DFT results

* K2NaInSb2 (Ibam): r²SCAN volume per atom 34.6 A^3/atom
* Co15IrPt56 (P-31m): r²SCAN volume per atom 14.6 A^3/atom
* LiScGeO4 (P4_122): r²SCAN volume per atom 10.5 A^3/atom
* Sc3AlN4 (R-3m): HSE06 volume per atom 10.5 A^3/atom
* CuHgBe2InTe5 (P2_1): HSE06 volume per atom 27.7 A^3/atom
* TiBeSi (P6_3/mmc): r²SCAN volume per atom 12.6 A^3/atom
* Tl3Sc(AsO4)4 (C2/m): r²SCAN+rVV10 volume per atom 13.5 A^3/atom
* ThZr2O6 (C2/m): r²SCAN volume per atom 14.7 A^3/atom
* PoTe15O48 (R-3): r²SCANh volume per atom 11.5 A^3/atom
* ZnRuP2O7 (P2_1/c): r²SCAN+rVV10 volume per atom 11.0 A^3/atom
* Sn2SeI2 (R-3m): rev-vdW-DF2 volume per atom 35.0 A^3/atom
* W3Si8N14 (P-6m2): r²SCAN volume per atom 10.7 A^3/atom
* BeCN2 (Pbcm): r²SCAN volume per atom 9.6 A^3/atom
* Y6(NH2)2As5 (C2/m): r²SCAN+D4 volume per atom 19.1 A^3/atom
* K2PtSb2 (Cmcm): r²SCAN+rVV10 volume per atom 31.9 A^3/atom
* Mn7Ni8Al5 (I4/mmm): r²SCAN volume per atom 12.4 A^3/atom
* trirutile ZnTa2O6: HSE06 volume per atom 11.5 A^3/atom; vs experiment: ZnTa2O6 (Pbcn): volume = 11.32 Å³/atom (diffraction)
* Rb2LaTi2O6F (I4/mmm): HSE06 volume per atom 14.4 A^3/atom
* Ce16Cu2Zr3O40 (P-4): r²SCAN volume per atom 12.9 A^3/atom
* Li3Ti3Ta5Ir8Si8 (Amm2): r²SCAN volume per atom 15.5 A^3/atom
* RaSn12Te13 (P1): r²SCAN+rVV10 volume per atom 33.1 A^3/atom
* HfTe4 (P2_1/m): r²SCAN+rVV10 volume per atom 33.2 A^3/atom
* Pd6Ge2S (P-62m): r²SCAN+rVV10 volume per atom 14.7 A^3/atom
* ScHfSn (P4/nmm): r²SCAN volume per atom 23.3 A^3/atom
* Cs4Ta3Ni3As6 (C222): r²SCAN+rVV10 volume per atom 37.4 A^3/atom
* NdMnGe (P4/nmm): r²SCAN volume per atom 21.7 A^3/atom
* PtCuBe4 (F-43m): MS2 volume per atom 9.3 A^3/atom
* BaHo2Te4 (Pnma): r²SCAN+rVV10 volume per atom 34.8 A^3/atom; vs experiment: volume = 34.70 Å³/atom (diffraction)
* Fe4ZnAl3 (I4/mmm): revTPSS volume per atom 11.8 A^3/atom
* MnZn15Ge16As24P8 (P1): r²SCAN volume per atom 21.9 A^3/atom
* Ag3Al2V3O12 (Ia-3d): r²SCAN volume per atom 11.5 A^3/atom
* Li2Ba2CdTe2SeF2 (Imm2): r²SCAN volume per atom 25.6 A^3/atom